Calculated properties

Task: estimate the HSEsol result for Sn3S5Se in P31m (+1.5% biaxial strain in the (0001) plane, other dimensions held).
Answer: calculated lowest direct bandgap 2.151 eV

Q: What does MS0 give for InCuSiTe4 in I-4?
A: The calculated lowest direct bandgap is 1.223 eV.

Task: estimate the HSE06 hybrid DFT result for Al2MgSeSTe2 in P1.
Answer: calculated lowest direct bandgap 2.764 eV

Q: What does vdW-DF-cx give for Ge2Si in I-4m2?
A: The calculated lowest direct bandgap is 0.559 eV.

Task: estimate the HSE06 hybrid DFT result for HgMgBe2Se4 in I-4 (on the lattice of Be2CdHgSe4).
Answer: calculated lowest direct bandgap 2.528 eV

Task: estimate the HSE06 hybrid DFT result for RbIO3 in R3m.
Answer: calculated lowest direct bandgap 4.232 eV
Experimentally, RbIO3 (R3m) has an optical gap of 4.0 eV (at an unstated temperature).

Q: What does HSE12s give for GaSb3N3As in P3m1 (remark: doubtful: this method may have relaxed the cell to another structure than the given one)?
A: The calculated lowest direct bandgap is 0.806 eV and the directionally averaged hole effective mass (harmonic mean) is 0.611 mₑ.

Task: estimate the DD-PBE0 result for wurtzite AlAs in P63mc (-1.2% uniaxial strain along [0001]).
Answer: calculated lowest direct bandgap 2.281 eV
As measured, unstrained AlAs (F-43m) has a smallest direct gap of 3.0 eV (298 K).

Task: estimate the rMS-RPBEl result for RuIn3 in P42/mnm (+0.8% uniaxial strain along [110]).
Answer: calculated lowest direct bandgap 0.679 eV

Q: What does GGA-PBEsol give for SnTiSe4 in P222_1 (on the lattice of TiSnS4)?
A: The calculated lowest direct bandgap is 0.724 eV.

Q: What does DD-RSH-CAM give for B3PAsSb in Cm (-0.8% uniaxial strain along [100])?
A: The calculated lowest direct bandgap is 1.644 eV.

Task: estimate the GW (G0W0@HSE06) result for luzonite-type Ga3InP4.
Answer: calculated lowest direct bandgap 2.289 eV

Q: What does DFT-LDA give for Na2PtI6 in R-3 (+3% uniaxial strain along [11-20])?
A: The calculated lowest direct bandgap is 1.225 eV.

Q: What does DD-r2SCANH give for AlSI in C2/m?
A: The calculated lowest direct bandgap is 3.584 eV.

Task: estimate the HSE06 hybrid DFT result for IrCuK2H6 in P-3m1 (+1% biaxial strain in the (0001) plane, other dimensions held).
Answer: calculated lowest direct bandgap 3.231 eV, E(ε) − E(0) 0.470 meV per atom and avg. in-plane stress (+ = tension) 0.499 GPa

Task: estimate the AK13 result for SnMgAsP in I2_12_12_1.
Answer: calculated lowest direct bandgap 1.987 eV